DFT results

Calculations on tetragonal RuFe6Ge (P4/mmm) with PET-OMat-S (machine-learned potential) (remark: without LO-TO splitting) yield a highest phonon wavenumber at q = 0 (without LO–TO splitting) of 285 cm⁻¹.
With SevenNet-0 (machine-learned potential), we obtain for tetragonal CdBaPF (P4/nmm) (remark: without LO-TO splitting) a highest phonon wavenumber at q = 0 (without LO–TO splitting) of 281 cm⁻¹.
Calculations on half-Heusler BiNiY ((001) biaxial strain, ε = +1%) with PET-OMat-S+D3(BJ) (machine-learned potential) (remark: without LO-TO splitting) yield a highest phonon wavenumber at q = 0 (without LO–TO splitting) of 185 cm⁻¹.
With SevenNet-l3i5 (machine-learned potential), we obtain for HfZr (P-6m2) (+1% biaxial strain in the (0001) plane) (remark: without LO-TO splitting) a highest phonon wavenumber at q = 0 (without LO–TO splitting) of 112 cm⁻¹.
Calculations on orthorhombic CdLaCsSe3 (Cmcm) with PET-OMat-S (machine-learned potential) (remark: without LO-TO splitting) yield a highest phonon wavenumber at q = 0 (without LO–TO splitting) of 191 cm⁻¹.
With PET-MAD-S 1.6 (machine-learned potential), we obtain for triclinic GaIn2Zn2Ge (P1) (remark: doubtful; without LO-TO splitting) a highest phonon wavenumber at q = 0 (without LO–TO splitting) of 177 cm⁻¹.
With r2SCAN, we obtain for orthorhombic NbLu3O7 (Pnma) (remark: without LO-TO splitting) a highest phonon wavenumber at q = 0 (without LO–TO splitting) of 916 cm⁻¹.
With MACE-MPA-0 (machine-learned potential), we obtain for monoclinic NiPtCu4 (Pm) (remark: without LO-TO splitting) a highest phonon wavenumber at q = 0 (without LO–TO splitting) of 231 cm⁻¹.
Calculations on trigonal Pb3SSe2 (P-3m1) (biaxially strained by +1.5% in the (0001) plane, cell otherwise fixed) with PET-MAD-S 1.6 (machine-learned potential) (remark: without LO-TO splitting) yield a highest phonon wavenumber at q = 0 (without LO–TO splitting) of 186 cm⁻¹.
With r2SCAN, we obtain for YbGa2P2 (P-3m1) (remark: without LO-TO splitting) a highest phonon wavenumber at q = 0 (without LO–TO splitting) of 326 cm⁻¹.
With CHGNet 0.3.0+D3(BJ) (machine-learned potential), we obtain for monoclinic Ta2MgO6 (C2/m) (remark: without LO-TO splitting) a highest phonon wavenumber at q = 0 (without LO–TO splitting) of 873 cm⁻¹.
With PET-MAD-S 1.6 (machine-learned potential), we obtain for orthorhombic Ta5C6 (Cmmm) (remark: without LO-TO splitting) a highest phonon wavenumber at q = 0 (without LO–TO splitting) of 923 cm⁻¹.
With SevenNet-l3i5 (machine-learned potential), we obtain for tetragonal CuCo2CrN (P4/mmm) (remark: without LO-TO splitting) a highest phonon wavenumber at q = 0 (without LO–TO splitting) of 698 cm⁻¹.
Calculations on PbZn2O3 (Immm) with PBEsol (remark: without LO-TO splitting) yield a highest phonon wavenumber at q = 0 (without LO–TO splitting) of 531 cm⁻¹.
In the lab, CuGaS2 (chalcopyrite, I-42d) shows a highest zone-centre phonon of 372 cm⁻¹ (Raman spectroscopy). With PET-OMat-S (machine-learned potential), we obtain for CuAu-ordered CuGaS2 (P-4m2) (remark: without LO-TO splitting) a highest phonon wavenumber at q = 0 (without LO–TO splitting) of 325 cm⁻¹.
Calculations on monoclinic SnCa2Sr4GeSe8 (C2/m) with PET-OMat-S (machine-learned potential) (remark: without LO-TO splitting) yield a highest phonon wavenumber at q = 0 (without LO–TO splitting) of 197 cm⁻¹.
Calculations on Ce2Cu2AlGa5 (Amm2) with PET-OMat-S (machine-learned potential) (remark: without LO-TO splitting) yield a highest phonon wavenumber at q = 0 (without LO–TO splitting) of 338 cm⁻¹.
Calculations on orthorhombic PtCoRuV (Pmmm) with PBEsol (remark: without LO-TO splitting) yield a highest phonon wavenumber at q = 0 (without LO–TO splitting) of 251 cm⁻¹.
Calculations on tetragonal MgKAsO4 (I-4) with PBEsol (remark: without LO-TO splitting) yield a highest phonon wavenumber at q = 0 (without LO–TO splitting) of 860 cm⁻¹.
Calculations on tetragonal Sc4Sb2PTe (P4/mmm) with HSE06 (remark: without LO-TO splitting) yield a highest phonon wavenumber at q = 0 (without LO–TO splitting) of 255 cm⁻¹.
Calculations on trigonal Sc2Ge2O5 (P-3m1) with rev-vdW-DF2 (remark: without LO-TO splitting) yield a highest phonon wavenumber at q = 0 (without LO–TO splitting) of 528 cm⁻¹.
With PBEsol, we obtain for orthorhombic CoPt2Fe3Mn2 (Pmm2) (remark: without LO-TO splitting) a highest phonon wavenumber at q = 0 (without LO–TO splitting) of 310 cm⁻¹.
Calculations on trigonal AuNi2 (P-3m1) with PBEsol (remark: without LO-TO splitting) yield a highest phonon wavenumber at q = 0 (without LO–TO splitting) of 267 cm⁻¹.
With PET-OMat-S (machine-learned potential), we obtain for tetragonal NbTaSe8 (P422) (remark: without LO-TO splitting) a highest phonon wavenumber at q = 0 (without LO–TO splitting) of 251 cm⁻¹.